DSH predicts that AsS (space group C2/c) (at 3 GPa) has a calculated band-gap energy of 2.10 eV. Experimentally, AsS (realgar, P21/c) at ambient pressure has a band gap of 2.5 eV.

HSE predicts that Sn2SO5 (space group P-42_1c) has a calculated min. direct gap of 4.613 eV.

PET-MAD-S 1.6 (machine-learned potential) gives WSrF6 (space group P312) a volume per atom of 17.0 Å^3/atom.

r2SCAN+rVV10 predicts that CrBrI2 (space group Amm2) (remark: not the ground state) has a maximum local spin moment of 3.051 μ_B and a total energy with respect to the Ama2 structure of -0.800 meV atom⁻¹.

GGA-PBEsol gives T-TaGdO4 a volume per atom of 12.5 Å^3/atom. Measurements on TaGdO4 (P2/c) find a volume of 12.61 Å³/atom (diffraction).

r²SCAN predicts that Pu4As3P (space group Pm-3m) (+1.5% biaxial strain in the (001) plane, other dimensions held) (remark: doubtful: the cells may be in different spin or electronic states, so their differences needn't come from the stated change) has a net spin moment of 2.50 Bohr magnetons per atom.

r²SCAN predicts that GaCoRhTi (space group F-43m) (remark: not the ground state) has a volumetric mass density of 8.713 g/cm^3, an avg. NN distance rNN of 2.586 Å, a lattice constant a of 5.972 Å and a ⟨d⟩ from the Ga site to its 8 NNs of 2.586 Å.

r²SCAN predicts that Co7Rh (space group Fm-3m) has a DOS within ~0.2 eV of EF of 0.763 states/eV per atom, a spin polarization around the Fermi energy of -65.02 % and a maximum local spin moment of 2.037 μ_B.

vdW-DF2 predicts that NiCr4InSe8 (space group F-43m) (remark: doubtful: the cell isn't fully relaxed) has a DOS within ~0.4 eV of EF of 0.503 states/eV per atom, a spin polarization around the Fermi energy of -16.23 % and a maximum local spin moment of 2.991 μ_B.

LDA (VWN) predicts that CdTe (space group P-3m1) has a me* of 0.12 m₀. Experimentally, CdTe (cubic, F-43m) has an electron mass of 0.093 m_e.

rVV10 gives C6Al2Cl10N2S4 (space group P-1) (at 2 GPa) a volume per atom of 19.6 Å^3/atom. Experimentally, C6Al2Cl10N2S4 (P-1) at ambient pressure has a volume of 22.63 Å³/atom (293 K, diffraction).

PET-OMAD-S (machine-learned potential) gives Ta2SiC (space group P6_3/mmc) a ΔEf of -0.60 eV per atom.